First-principles data

When orthorhombic ordered Ga₀.₅Al₀.₅P in No. 31 ((001)-plane biaxial strain: -1.5%) is calculated with GFN1-xTB (tight binding), the volume is 21.6 Å³ per atom. When rhombohedral ordered PbSe₀.₇₅Te₀.₂₅ in No. 166 is calculated with PBEsol, the lattice constant a is 4.375 Å, the lattice constant c is 42.85 Å, the density is 8.369 g/cm³ and the mean distance to the nearest neighbour is 3.075 Å. When hexagonal ordered GaTe₀.₅Se₀.₅ in No. 186 ((0001)-plane biaxial strain: +3%) is calculated with PBE0@PBE (remark: doubtful: the step to a band edge, which was taken from another method's bands, may not hold here), the calculated band gap is 0.43 eV. In experiments on GaTe0.5Se0.5 (alloy, monoclinic, C2/m), the band gap is 1.8 eV (nanostructure, photoluminescence). We ran PBEsol on rhombohedral ordered Ga₀.₅Al₀.₅Sb in No. 160 ((0001)-plane biaxial strain: +1.2%) and found that its lowest optical phonon at the zone centre (negative if imaginary) is 43.73 cm⁻¹. When BiSbSe2Te in R3m is calculated with PBE+D3(BJ), the elastic constant C13 is 26.32 GPa, the elastic constant C33 is 47.80 GPa, the elastic constant C44 is 33.15 GPa and the Poisson's ratio (Hill average) is 0.243. We ran HSE06@PBE on tetragonal Ru2Si3 in P-4c2 and found that its calculated smallest direct gap is 0.797 eV. In the lab, it shows a band gap of 0.44 eV (tetragonal (high-temperature), high-temperature phase, from resistivity, resistivity vs temperature). When monoclinic V₃NbO₈ in No. 8 is calculated with r²SCAN, the net magnetic moment is 0.33 μB per atom. We ran PBEsol on orthorhombic ordered Cd₀.₅Zn₀.₅S₀.₅Se₀.₅ in No. 25 and found that its shear modulus (Hill average) is 22.34 GPa, its Young's modulus (Hill average) is 59.97 GPa, its Poisson's ratio (Hill average) is 0.342, its longitudinal speed of sound in a polycrystal is 4.262 km/s and its transverse speed of sound in a polycrystal is 2.088 km/s. We ran SevenNet-l3i5 (machine-learned potential) on marcasite-type RuP2 in Pnnm and found that its volume is 14.7 Å³ per atom. In the lab, RuP2 (Pnnm) shows a volume of 14.42 Å³/atom (diffraction). We ran PBE+D3(BJ) on rhombohedral ScAuSTe in No. 160 and found that its density is 6.424 g/cm³, its mean distance to the nearest neighbour is 2.511 Å, its lattice constant a is 4.252 Å and its mean distance from the Sc site to its first shell of neighbours is 2.381 Å. We ran PBEsol on monoclinic Ga₂YN₃ in No. 11 and found that its hole mass (harmonic mean over directions) is 0.841 m_e. We ran PBE on hexagonal NbAuNa₂O₄ in No. 187 and found that its volume is 15.5 Å³ per atom. When WTiO4 in P2/c is calculated with LDA (remark: doubtful: the average over energy may be far from the value at the Fermi level itself, and can even change the other way), the density of states within about 0.4 eV of the Fermi level is 0.362 states/eV per atom. When rock-salt RbI is calculated with PBEsol, the volume is 48.6 Å³ per atom. Measurements on RbI (Fm-3m) find a volume of 49.47 Å³/atom (diffraction). When cubic Fe₃Si in No. 223 is calculated with PBEsol, the spin polarisation near the Fermi level is -6.28 % and the largest spin moment on one atom is 2.145 μB. Experimentally, Fe3Si (DO3, Fm-3m) has an ordered moment of 2.23 μB (for Fe, D site, 8 nearest Fe neighbours, neutron diffraction). When HfWO5 in Pmn21 (-1% biaxial strain in the (100) plane) is calculated with MACE-MPA-0 (machine-learned potential), the volume is 14.5 Å³ per atom. We ran PBE+D3 on rock-salt NaCl in No. 225 and found that its static dielectric constant is 6.7. As measured, NaCl (Fm-3m) has a static permittivity of 5.9 (rocksalt, at 1 kHz). We ran PBE on cubic Ga₄Mn in No. 229 (under uniaxial strain of -1% in the [110] direction) and found that its volume is 17.6 Å³ per atom. When BiSb3Se2Te4 in Cm (+1.6% biaxial strain in the (001) plane) is calculated with PBEsol, the longest distance from Se to its first shell of neighbours is 3.098 Å and the strain normal to the (001) plane is -1.217 %. We ran PBEsol on BaSrCr2O6 in Fm-3m (+2% biaxial strain in the (001) plane) and found that its density is 6.085 g/cm³, its mean distance to the nearest neighbour is 2.083 Å, its shortest distance from Ba to its first shell of neighbours is 2.721 Å, its longest distance from Ba to its first shell of neighbours is 2.770 Å and its strain normal to the (001) plane is -1.613 %. We ran PBEsol on PtGe2 in Cmce and found that its formation energy is -0.34 eV per atom. When scheelite NbLaO₄ is calculated with PET-MAD-S 1.6+D3(BJ) (machine-learned potential) (remark: without LO-TO splitting), the highest zone-center phonon frequency is 762 cm⁻¹. As measured, NbLaO4 (C2/c) has a highest zone-centre phonon of 803 cm⁻¹ (at room temperature, by Raman spectroscopy, on a polycrystal). When wurtzite GaN in P63mc (at 5 GPa) is calculated with Tersoff (force field), the lowest optical phonon at the zone centre (negative if imaginary) is 152.5 cm⁻¹. When Al2O3 in R3m is calculated with PBE, the calculated smallest direct gap is 4.164 eV. As measured, Al2O3 (α, R-3c) has a band gap of 8.8 eV (direct).